Q: What does GGA-PBEsol give for δ1-molybdenum mononitride?
A: The density of states N(E) averaged over approximately EF ± 0.2 eV is 0.531 states/eV per atom, the average Fermi velocity is 6.407 10⁵ m/s and the energy relative to the P63mc phase is 98.93 meV/atom.

Task: estimate the r²SCAN result for ordered In₀.₄Al₀.₆P₀.₄As₀.₆ (space group R3m, rhombohedral).
Answer: effective mass of electrons 0.36 m_e

In the lab, unstrained PdFe (CuAuI type, P4/mmm) shows an ordered moment of 2.85 μB (for Fe).
Task: estimate the GGA-PBEsol result for PdFe (space group R3̄m, rhombohedral) (lattice parameters set to NiFe values).
Answer: average Fermi velocity 4.301 10⁵ m/s and max. atomic spin moment ms 2.640 μ_B

Q: What does AM05 give for a sheet of GaSe (-1.2% biaxial strain in its plane)?
A: The ionization energy is 5.82 eV.

Task: estimate the GGA-PBEsol result for Pb₃S₂Se (space group P3̄m1, trigonal) (-0.75% uniaxial strain parallel to [0001]).
Answer: elastic strain energy 0.257 meV/atom and tension-positive uniaxial stress -0.382 GPa

Q: What does GGA-PBEsol give for ordered Sn₀.₂Si₀.₈ (space group R3m, rhombohedral) (biaxially strained by -0.75% in the (0001) plane)?
A: The calculated bandgap energy is 0.00 eV.

Task: estimate the PET-OMat-S (machine-learned potential) result for ordered Ga₀.₅Al₀.₅As₀.₅Sb₀.₅ (space group R3m, rhombohedral).
Answer: G_Hill 32.89 GPa, Hill-averaged Young's modulus 82.32 GPa, c11 106.5 GPa, c12 33.40 GPa, c13 26.67 GPa and c33 110.6 GPa

Task: estimate the GGA-PBE result for Zr2HfCN2 (space group P3m1).
Answer: enthalpy of formation -1.53 eV atom⁻¹

Q: What does GGA-PBE give for Fe5Ni (space group R-3m) (-0.8% biaxial strain in the (11-20) plane)?
A: The V/N is 13.7 Å³ per atom.

Q: What does PBE+rVV10L give for ZnSiN2 (space group P-6m2)?
A: The calculated bandgap energy is 0.00 eV.

Task: estimate the GGA-PBEsol result for Ca₃SiS (space group P3m1, trigonal) (at 2 GPa).
Answer: a 4.523 angstrom, density ρ 2.362 g/cm^3, mean nearest-neighbour (NN) spacing 2.850 angstrom and mean radius of the first coordination shell around the calcium site 3.090 angstrom

Task: estimate the GGA-PBEsol result for Bi₂Se (space group P3̄m1, trigonal) (biaxially strained by +2.4% in the (101̄0) plane).
Answer: density of states N(E) averaged over approximately EF ± 0.4 eV 0.421 states/eV per atom, elastic strain energy 6.393 meV/atom and average of the two in-plane principal stresses (tension taken as positive) 1.460 GPa

Task: estimate the PW91 result for Al₄Ga₃P₅As₂ (space group R3m, rhombohedral).
Answer: orientationally averaged effective hole mass (harmonic average) 0.228 m_e

Task: estimate the PET-OMat-S (machine-learned potential) result for ZrTi3Si4 (space group Pm) (+2.25% shear strain between [001] and [010]).
Answer: elastic strain energy 3.409 meV/atom and shear component of the stress tensor 3.084 GPa

Q: What does GGA-PBE give for a free-standing 2D crystal of CaH₄HgO₄?
A: The ionization energy is 4.36 eV.

Task: estimate the GGA-PBEsol result for Ge₃In₂O₆ (space group I4/mmm, tetragonal) (remark: doubtful).
Answer: orientationally averaged effective hole mass (harmonic average) 0.974 m_e

Q: What does LDA give for HfNb₃Se₈ (space group P4̄m2, tetragonal) (at 1 GPa)?
A: The a is 4.420 angstrom, the c lattice constant is 12.76 angstrom, the density ρ is 7.255 g/cm^3, the mean nearest-neighbour (NN) spacing is 2.583 angstrom and the avg. NN distance at the Nb site (8 neighbors) is 2.720 angstrom.

Q: What does GGA-PBEsol give for ordered In₀.₇₅Al₀.₂₅As (space group Cm, monoclinic) (biaxially strained by -0.5% in the (001) plane)?
A: The elastic strain energy is 0.509 meV/atom and the average of the two in-plane principal stresses (tension taken as positive) is -0.501 GPa.

Task: estimate the GGA-PBEsol result for Mn₂NiSi (space group F4̄3m, cubic) (lattice parameters set to Mn₂RuSi values).
Answer: net spin moment 0.94 μB/atom

When Nb (Im-3m) is measured, the C11 is 246.5 GPa (bcc, single crystal, 300 K, adiabatic), the C12 is 134.5 GPa (bcc) and the C44 is 28.7 GPa (single crystal, 300 K).
Task: estimate the MACE-MPA-0 (machine-learned potential) result for niobium (space group Im3̄m, cubic).
Answer: c11 233.2 GPa, c12 120.1 GPa and c44 -16.70 GPa

Task: estimate the MACE-MPA-0 (machine-learned potential) result for FeNiBi2 (space group Cmmm) (-1.2% uniaxial strain along [100]).
Answer: V/N 20.4 Å³ per atom

Q: What does GGA-PBE give for rock-salt rubidium fluoride (space group Fm3̄m, cubic)?
A: The effective mass of electrons is 0.48 m_e.

Task: estimate the PET-MAD-S 1.6+D3(BJ) (machine-learned potential) result for Sb2S3 (space group R-3m).
Answer: G_Hill 20.08 GPa, Hill-averaged Young's modulus 51.74 GPa, c11 84.15 GPa, c12 34.53 GPa, c13 25.87 GPa and c33 46.18 GPa

Q: What does WC give for a free-standing 2D crystal of titanium trifluoride (+2% equibiaxial in-plane strain)?
A: The density of states N(E) averaged over approximately EF ± 0.2 eV is 0.984 states/eV per atom, the spin polarization near the Fermi level is 100 % and the max. atomic spin moment ms is 0.735 μ_B.

Task: estimate the PBE+D3(BJ) result for In4TeSeS2 (space group P3m1) (P3m1 order with 12% unlike pairs).
Answer: enthalpy of formation -0.45 eV atom⁻¹

Q: What does SevenNet-0+D3(BJ) (machine-learned potential) give for SnCdO₂ (space group Cm, monoclinic)?
A: The enthalpy of formation is -1.19 eV atom⁻¹.

Q: What does SevenNet-l3i5 (machine-learned potential) give for La₂CoO₄ (space group I4/mmm, tetragonal) (biaxially strained by -1% in the (001) plane)?
A: The elastic strain energy is 1.431 meV/atom and the average of the two in-plane principal stresses (tension taken as positive) is -1.656 GPa.

Task: estimate the GGA-PBE result for ordered Ge₀.₅Si₀.₅O₂ (space group P2₁/c, monoclinic) (+2.4% (010) biaxial strain, out-of-plane dimension fixed).
Answer: orientationally averaged effective hole mass (harmonic average) 1.424 m_e, elastic strain energy 18.40 meV/atom and average of the two in-plane principal stresses (tension taken as positive) 13.36 GPa

Task: estimate the PBE+D3(BJ) result for MoReS₂Te₂ (space group P3m1, trigonal) (+1.5% (0001) biaxial strain, out-of-plane dimension fixed).
Answer: calculated bandgap energy 0.00 eV

Q: What does MACE-MPA-0 (machine-learned potential) give for Ge (space group Ia-3)?
A: The ΔE relative to the 2H diamond structure is 123.1 meV/atom.

Task: estimate the PBE+D3 result for Ba3In2O3S3 (space group Imm2).
Answer: V/N 23.8 Å³ per atom

Task: estimate the GGA-PBEsol result for SnMgTe₂ (space group R3̄m, rhombohedral) (at 3 GPa).
Answer: a 4.261 angstrom, c lattice constant 20.74 angstrom, density ρ 6.084 g/cm^3, mean nearest-neighbour (NN) spacing 2.967 angstrom and avg. NN distance at the Mg site (6 neighbors) 2.926 angstrom